DFT results

Calculations on orthorhombic Ba3Be4Si4B4O21 (No. 31) with r²SCAN yield a volume of 10.3 Å^3/atom.
With r²SCAN, we obtain for tetragonal TaW2 (No. 131) a volume of 16.8 Å^3/atom.
Calculations on trigonal SrZnGaSi5As2 (No. 156) with r²SCAN yield a volume of 21.9 Å^3/atom.
With r2SCAN+rVV10, we obtain for rhombohedral magnesium cyanamide (MgCN2) (No. 166) a volume of 10.7 Å^3/atom.
Calculations on tetragonal La2Ag2NiO4 (No. 123) with r²SCAN yield a volume of 15.5 Å^3/atom.
Calculations on cubic RbReN2 (No. 227) with r²SCAN yield a volume of 19.7 Å^3/atom.
With r²SCAN, we obtain for monoclinic RbKBa2Ti2Nb2O12 (No. 6) a volume of 13.2 Å^3/atom.
With r2SCAN+rVV10, we obtain for monoclinic Ag3Ru4Te9Br (No. 4) a volume of 23.3 Å^3/atom.
With r2SCAN+U, we obtain for monoclinic potassium cuprate(III) (KCuO2) (No. 12) a volume of 14.7 Å^3/atom. Experiment gives KCuO2 (Cmcm) a volume of 17.33 Å³/atom (diffraction).
With OFR2, we obtain for hexagonal PaFeCo4 (No. 187) a volume of 13.2 Å^3/atom.
With HSE, we obtain for tetragonal SrZnBiH (No. 129) a volume of 22.5 Å^3/atom.
Calculations on HfPd2Au3 (P4/mmm) with r²SCAN yield a volume of 16.9 Å^3/atom.
With r²SCAN, we obtain for tetragonal In3W5O15 (No. 127) a volume of 13.0 Å^3/atom.
Calculations on monoclinic PbMgSi2O6 (No. 15) with r²SCAN yield a volume of 11.8 Å^3/atom.
Calculations on hexagonal ordered InSe0.75S0.25 (No. 186) with r2SCAN+rVV10 yield a volume of 28.7 Å^3/atom.
With r²SCAN, we obtain for monoclinic Ba2CdAs2 (No. 6) a volume of 32.3 Å^3/atom. Measurements on Ba2CdAs2 (Cmc21) find a volume of 32.18 Å³/atom (150 K, diffraction).
With r2SCAN+rVV10, we obtain for orthorhombic potassium triiodomercurate (KHgI3) (No. 33) a volume of 40.6 Å^3/atom. Experiment gives it a volume of 46.80 Å³/atom (diffraction).
With r²SCAN, we obtain for rhombohedral Zr2V3Ni (No. 166) a volume of 16.0 Å^3/atom.
With r2SCAN+rVV10, we obtain for hexagonal NaNbO2 (No. 194) a volume of 10.8 Å^3/atom. When it is measured, the volume is 11.01 Å³/atom (diffraction).
Calculations on Mg2RuO4 (Fd-3m) with r²SCAN yield a volume of 10.8 Å^3/atom.
With HSE06+D3, we obtain for tetragonal In2TeS4 (No. 87) a volume of 24.3 Å^3/atom.
Calculations on CH2B3N3 (Pmm2) with r2SCAN+rVV10 yield a volume of 8.2 Å^3/atom.
With GGA-PBEsol, we obtain for tetragonal Sr4Al2Ir2SbAsO6 (No. 99) a volume of 15.3 Å^3/atom.
With r²SCAN, we obtain for tetragonal Ti4VN4 (No. 87) a volume of 10.3 Å^3/atom.